Calculated properties

ScZnIn2 [P4/mmm] / r2SCAN meta-GGA / cell volume per atom 20.3 Å^3/atom
chalcopyrite GaCuS2 [I-42d, #122] / DFT (PBEsol) / G_VRH 38.01 GPa / VRH-averaged elastic modulus E 99.61 GPa / elastic modulus C11 118.3 GPa / elastic modulus C12 71.37 GPa / elastic modulus C13 72.10 GPa / elastic modulus C33 119.4 GPa
rock-salt YN [Fm-3m], -0.75% uniaxial strain along [001] / GW (G0W0@HSE06) / calculated direct band gap 1.597 eV; vs measured: unstrained YN (Fm-3m): smallest direct gap = 1.45 eV (powder, optical absorption edge)
tetragonal MgBa2S2Br2 [I4/mmm, #139] / HSE06 hybrid DFT / cell volume per atom 29.3 Å^3/atom
orthorhombic Zn2SnCdTe4 [Ama2, #40] / DFT (PBEsol) / energy relative to the ordered I-4 structure 2.512 meV atom⁻¹
orthorhombic GaCo2Mg2 [Immm, #71] / PET-OMat-S (machine-learned potential) / bulk modulus 87 GPa
monoclinic Bi2AgS3Cl [P21/m, #11], +1% (001) biaxial strain / PET-OMAD-S (machine-learned potential) / cell volume per atom 22.7 Å^3/atom; vs measured: unstrained Bi2AgS3Cl (P21/m): volume = 23.39 Å³/atom (diffraction)
tetragonal AlCu2Zr5 [I4/mmm, #139] / r2SCAN meta-GGA / cell volume per atom 19.1 Å^3/atom
cubic Np3Te4 [I-43d, #220] / PBEsol+SOC / magnetic moment per atom 1.69 μ_B/atom
orthorhombic Zn4RhIrMg2 [Amm2, #38] / vdW-DF-cx / average DOS within approximately ±0.2 eV of the Fermi level 0.320 states/eV per atom
tetragonal CuZrMg2 [P4/mmm, #123] / LAK (remark: doubtful: it includes the strain energy of another functional's geometry) / formation energy 0.02 eV/atom
monoclinic HSbSe2 [C2/m, #12] / r2SCAN+D3(BJ) / mass density 4.975 g/cm^3 / average distance from each atom to its closest neighbor 2.019 Å / a 15.16 Å / b-axis length 4.046 Å / length of lattice vector c 6.163 Å / ∠(a, c) of the conventional cell 97.46 degrees